Simulation summary

Task: estimate the vdW-DF3-opt2 result for orthorhombic Hf$_4$CN$_3$ (space group Cmmm) (using the Ti$_4$CN$_3$ cell parameters).
Answer: calculated band gap 0.00 eV

Q: What does SG4 give for tetragonal LiAgGa$_2$Se$_4$ (space group I-4)?
A: The calculated band gap is 1.26 eV.
Experiment gives Li0.5Ag0.5GaSe2 (alloy, I-42d) a band gap of 2.2 eV.

Q: What does HISS give for monoclinic Rb$_2$HfCl$_2$Br$_4$ (space group C2/m)?
A: The calculated band gap is 4.96 eV.

Q: What does HSE give for SrSnSe2 (space group Cm)?
A: The calculated band gap is 0.78 eV.

Q: What does r²SCAN+D3(BJ)-ATM give for BeCd4S2Se3 (space group R3m)?
A: The calculated band gap is 1.19 eV.

Q: What does N12-SX give for rhombohedral CaAu$_4$Sb$_2$ (space group R-3m)?
A: The calculated band gap is 0.00 eV.

Q: What does HSE give for cubic Rb$_2$TaCl$_6$ (space group Fm-3m)?
A: The calculated band gap is 0.00 eV.

Task: estimate the HSE result for tetragonal W$_3$Ti (space group P4/mmm).
Answer: calculated band gap 0.00 eV